Calculated properties

MACE-MPA-0 (machine-learned potential) gives Zr4As3PTe2Se2 (P1) a G$_{H}$ of 45.14 GPa, a Young's modulus E in the Hill approximation of 112.0 GPa, a maximum zone-centre vibrational frequency of the computational cell of 233.5 cm^-1, a formation energy referenced to the Imm2 phases of Zr$_{2}$As$_{2}$TeSe and Zr$_{2}$P$_{2}$TeSe of 4.579 meV atom⁻¹, a ν$_{H}$ of 0.240 and a longitudinal sound velocity v$_{l}$ (polycrystalline) of 4.487 km/s.
DFT-r2SCAN gives In$_{6}$As$_{5}$Sb (P-4m2, #115) (remark: without LO-TO splitting) an ω$_{max}$(Γ) of 223 cm^-1.
MS-B86bl predicts that Pb3SnSe4 (P4/mmm) has a cell volume per atom of 29.1 Å³/atom.
DFT-r2SCAN predicts that KTaAs$_{2}$ (I-42d, #122) (under biaxial strain of +1.6% in the (001) plane, other dimensions fixed) has a strain-induced change in total energy of 3.256 meV atom⁻¹ and an average in-plane stress (tensile positive) of 0.922 GPa.
DFT-r2SCAN predicts that MgRh$_{2}$B$_{2}$ (I4/mmm, #139) has an intrinsic resistivity at 300 K of 14.3 μΩ-cm.
In experiments on unstrained Mg2V2O7 (P-1), the static permittivity is 10.5 (polycrystal, microwave dielectric measurement). DFT-r2SCAN gives beta-magnesium pyrovanadate ((010) biaxial strain, ε = -3%) an ε$_{s}$ of 11.3.
MVS gives Sb4SeTe5 (C2/m) a DOS near E$_{F}$ (about ±0.2 eV) of 0.104 states/eV per atom.
r²SCAN+SOC predicts that Hf2Mo2C3 (I4/mmm) has a DOS near E$_{F}$ (about ±0.2 eV) of 0.446 states/eV per atom.
DFT-PBEsol gives Cr4PdGaS8 (F-43m) a formation energy from the elements of -0.68 eV atom⁻¹.
DFT-PBEsol gives ordered K$_{0.2}$Na$_{0.8}$Cl (R-3m, #166) a formation energy from the elements of -1.87 eV atom⁻¹.
r²SCAN0 predicts that RbNa$_{2}$P (Pmmn, #59) has a calculated minimum vertical band gap of 1.719 eV.
DFT-r2SCAN gives PbBrI (P2$_{1}$/m, #11) ((100) biaxial strain, ε = -1%) a calculated energy band gap of 2.86 eV.
Experiment gives unstrained Co2FeAl (Fm-3m) a saturation moment per atom of 1.38 μB. DFT-PBEsol gives full-Heusler Co$_{2}$FeAl (-3.6% [001] uniaxial strain, lateral dimensions fixed) a magnetic moment of 1.22 μB per atom.
DFT-PBEsol predicts that Co2Si2Ge (P-3m1) has a formation energy from the elements of -0.41 eV atom⁻¹.
AM05 gives D019 Ni$_{3}$In (under biaxial strain of +4.5% in the (11-20) plane, other dimensions fixed) a magnetic moment of 0.14 μB per atom.
Measurements on unstrained RuB2 (Pmmn) find a volume of 8.97 Å³/atom (diffraction). optB86b-vdW predicts that orthorhombic ruthenium diboride ((010) biaxial strain, ε = +1%) has a cell volume per atom of 9.1 Å³/atom.
DFT-PBEsol predicts that RbKSn2Sb2 (P4mm) has a formation energy from the elements of -0.25 eV atom⁻¹.
DFT-r2SCAN gives ordered Mg$_{0.75}$Hg$_{0.25}$S (P-43m, #215) (pressurized to 1 GPa) a lattice constant a of 5.689 Å, a calculated density of 3.624 g/cc, a mean nearest-neighbour distance of 2.449 Å, a min. Hg–1NN distance of 2.556 Å, a maximum distance from Hg to its first-shell neighbors of 2.556 Å and a volumetric strain of -1.588 %.
r²SCAN+D3(BJ) predicts that ZrTaSnS$_{6}$ (P3m1, #156) (remark: without LO-TO splitting) has an ω$_{max}$(Γ) of 377 cm^-1.
DFT-HSE06 predicts that Sr$_{2}$Bi$_{2}$O$_{2}$Te$_{3}$ (C2/m, #12) has a Debye temperature Θ$_{D}$ from the average sound velocity of 154.9 K.
PET-MAD-S 1.6 (machine-learned potential) predicts that Sc6As2PS3 (C2/m) has a cell volume per atom of 18.8 Å³/atom.
DFT-r2SCAN predicts that ZrPtGeSi (Pmn21) has a calculated density of 9.351 g/cc, a mean nearest-neighbour distance of 2.537 Å, a lattice constant a of 3.985 Å, a unit-cell parameter b of 6.224 Å and a lattice parameter c of 5.542 Å.
DFT-HSE06 predicts that Al$_{2}$Ge$_{2}$O$_{7}$ (C2/m, #12) has a formation energy from the elements of -2.31 eV atom⁻¹.
DFT-HSE06 predicts that Ta$_{2}$NbWC$_{2}$ (P3m1, #156) has a DOS near E$_{F}$ (about ±0.2 eV) of 0.252 states/eV per atom.
PBEsol+U predicts that Li4CuNI2 (Immm) has a lowest optical phonon frequency at Γ (imaginary shown as negative) of 55.63 cm^-1.
mBEEF predicts that CaSn2Se2S (Amm2) has a formation energy from the elements of -0.96 eV atom⁻¹.
r²SCAN+rVV10 gives Cd$_{2}$MnI$_{5}$Cl (Cm, #8) (+1.5% uniaxial strain parallel to [100]) a cell volume per atom of 33.9 Å³/atom.
r²SCAN+D3(BJ) gives Mg$_{3}$Sb$_{2}$O$_{8}$ (R-3m, #166) an ε$_{s}$ of 9.9.
DFT-HSE06 predicts that IrN2 (P21/c) (+2.4% biaxial strain in the (010) plane) has a cell volume per atom of 9.4 Å³/atom.
DFT-HSE06 gives AuIn$_{2}$SbTe$_{2}$ (I-4m2, #119) a formation energy from the elements of -0.29 eV atom⁻¹.
DFT-PBEsol predicts that CdSnGeZnO4 (Pm) (+1.5% shear strain between [010] and [001]) (remark: doubtful) has an ε$_{s}$ of 22.5.
As measured, MoIr3 (P63/mmc) has a = 5.487, c = 4.385 Å (MgCd3 type). DFT-r2SCAN gives D019 MoIr$_{3}$ a lattice constant a of 5.503 Å, a lattice parameter c of 4.387 Å, a calculated density of 19.42 g/cc, a mean nearest-neighbour distance of 2.707 Å and a mean interatomic distance between iridium and its 12 nearest neighbouring atoms of 2.729 Å.